First-principles data

HSE06 gives CaHfNb₂O₈ in I-4m2, tetragonal a crystal density of 5.412 g cm⁻³, an average distance from each atom to its closest neighbor of 1.896 angstrom, an a of 7.110 angstrom, a c-axis lattice parameter of 6.462 angstrom and a Hf-site bond length averaged over the 8 nearest neighbours of 2.238 angstrom. LDA (VWN) gives K2LaRuO6 in Fm-3m a density of states N(E) averaged over approximately EF ± 0.2 eV of 0.454 states/eV per atom. MS-PBEl predicts that C₃H₅N₉ in P-1, triclinic has a computed energy gap of 3.6 eV. rev-vdW-DF2 predicts that Cd₂Al₂Se₃Te₂ in P-3m1, trigonal (+1.5% biaxial strain parallel to (0001)) has a computed minimum direct energy gap of 1.000 eV. r2SCAN gives SrSnSe₂ in P4/mmm, tetragonal an incompressibility of 49 GPa. PBEsol gives NbCu₂ in Immm, orthorhombic a heat of formation of 0.1 eV/atom. r2SCAN predicts that FeMn₂PtNi₄ in Pmmm, orthorhombic (remark: not the ground state) has a heat of formation of -0.3 eV/atom. r2SCAN gives YLuBi2 in P4/mmm (on the lattice of YUBi2) a density of states N(E) averaged over approximately EF ± 0.2 eV of 0.096 states/eV per atom. HSEsol gives Mo2WGe2 in P4/mbm (on the lattice of Ti2WGe2) a computed energy gap of 0.0 eV. BEEF-vdW gives RuPd₃Ir₂Si₃ in Amm2, orthorhombic (constrained to the RuPd₃Ni₂Si₃ lattice) a density of states N(E) averaged over approximately EF ± 0.2 eV of 0.555 states/eV per atom. PBEsol gives Cu2Ni3Sn2 in C2/m (+1.5% biaxial strain in the (001) plane, other dimensions held) a density of states N(E) averaged over approximately EF ± 0.2 eV of 0.620 states/eV per atom, an E_strain of 4.758 meV per atom and a mean biaxial stress (tension positive) of 3.449 GPa. PBEsol gives Mn₄PdPtNi₄ in P4/m, tetragonal an incompressibility of 188 GPa. TPSS predicts that Ga4PAsSb2 in Amm2 (at 1 GPa) has an atomic volume of 25 A^3/atom. PBEsol predicts that Zn2P2O7 in P21/c has an atomic volume of 11 A^3/atom. Experiment gives Zn2P2O7 (C2/c) a volume of 11.02 Å³/atom (350 K, diffraction). PBEsol gives Sr2RhCoSi2 in P-4m2 an atomic volume of 23 A^3/atom. OFR2 gives Fe3GeTe2 in P63/mmc a magnetic moment per atom of 1.1 Bohr magnetons per atom. Measurements on it find a saturation moment per atom of 0.7391 μB (2 K, vibrating-sample magnetometry). PBEsol predicts that Fe₃Ir₂Ni₅ in P3m1, trigonal (+3% [0001] uniaxial strain, lateral dimensions fixed) has a density of states N(E) averaged over approximately EF ± 0.2 eV of 1.349 states/eV per atom, a near-EF spin polarization of -23.88 %, a maximum atom-resolved spin moment of 2.586 μB, an E_strain of 10.40 meV per atom and an applied uniaxial stress (σ > 0 for tension) of 9.418 GPa. PBE+U predicts that TlFeSi₃O₈ in P-1, triclinic has a maximum atom-resolved spin moment of 4.280 μB. CHGNet 0.3.0 (machine-learned potential) predicts that cubic Cs₂AgBiBr₆ (+2% biaxial strain parallel to (111)) has an E_strain of 1.225 meV per atom and a mean biaxial stress (tension positive) of 0.252 GPa. r2SCAN gives Sc3Rh2Pt in P4/mmm an incompressibility of 150 GPa. PBEsol+SOC gives NpCuAsO in P4/nmm, tetragonal a magnetic moment per atom of 0.7 Bohr magnetons per atom. r2SCAN predicts that CaPtO₃ in P6₃mc, hexagonal (remark: doubtful) has an electron effective mass of 3.21 m_e. PBEsol gives L12 SnNi₃ a C44 of 109.8 GPa, a ν (Hill average) of 0.298, an aggregate compressional wave velocity VP of 5.590 km s⁻¹, a speed of sound (shear waves, polycrystal) of 3.001 km s⁻¹ and a Debye temperature from elastic constants of 430.6 K. r²SCAN+D3(BJ) gives Hf3Se4Te2 in C2/m (at 1 GPa) an atomic volume of 26 A^3/atom.